Computed values

formula	space group	case	functional	result	measured
orthorhombic Cu2GeSTe2	Imm2, #44	-	hybrid DFT (HSE06)	calculated energy gap 0.00 eV	-
orthorhombic NiYB2	Amm2, #38	pressurized to 4 GPa	DFT (r2SCAN)	atomic volume 13.2 Å³/atom	-
orthorhombic AgLiLa4Mg6	Fmm2, #42	-	hybrid DFT (HSE06)	atomic volume 27.6 Å³/atom	-
PbHgS2	Pmc21	on the lattice of CdHgS2	DFT (r2SCAN)	mean nearest-neighbor separation 2.568 Å; mean distance d_avg of the 4 nearest atoms from the Pb site 2.890 Å	-
MgZrN2	I41/amd	-2% biaxial strain in the (001) plane	DFT (LDA)	calculated E_g^dir 0.506 eV	-
LaY3O4Br2I2	I4mm	-	SevenNet-l3i5+D3(BJ) (machine-learned potential)	Voigt–Reuss–Hill shear modulus 18.79 GPa; Hill-averaged Young's modulus 45.69 GPa; Γ-point frequency of the computational cell's topmost phonon branch 568.4 cm⁻¹; energy relative to the composition-weighted average of Y2O2BrI and La2O2BrI in their P4mm forms 7.783 meV atom⁻¹; isotropic Poisson ratio (VRH) 0.216	-
Nb2PtAu	I4/mmm	-	DFT (LDA)	formation energy -0.40 eV/atom	-
tetragonal AgAuHf	I4mm, #107	-	DFT-PBEsol	bulk resistivity × MFP, c direction 43.56 10⁻¹⁶ Ω m²	-
trigonal YCa2S3	P-3m1, #164	[0001] axis strained uniaxially by -1.5%	DFT (LDA)	atomic volume 20.8 Å³/atom	-
hexagonal Zn2Ba2Sb2O	P63/mmc, #194	-	AM05	formation energy -1.16 eV/atom	-
orthorhombic Mn4CaSrGe4	Cmmm, #65	-	optB88-vdW	density of states N(E) averaged over approximately E_F ± 0.2 eV 0.871 states/eV per atom; spin polarization around the Fermi energy -6.89 %; maximum local spin moment 3.051 μ_B	-
tetragonal AlAg	P42/mmc, #131	-	DFT-PBEsol	room-temperature resistivity 9.5 μΩ cm	-
NbGa	Cmcm	-	r²SCAN+SOC	formation energy -0.42 eV/atom	-
SnPS3	R-3	-1% uniaxial strain along [11-20]	GW (G0W0@PBE)	calculated energy gap 2.18 eV	-
CsKSe	F-43m	-	hybrid DFT (HSE06)	calculated energy gap 2.68 eV	-
scheelite-type VLuO4	I41/a, #88	pressurized to 20 GPa	HSE12s	atomic volume 10.2 Å³/atom	VLuO4 (I41/amd) at ambient pressure: volume = 12.80 Å³/atom (298 K, diffraction)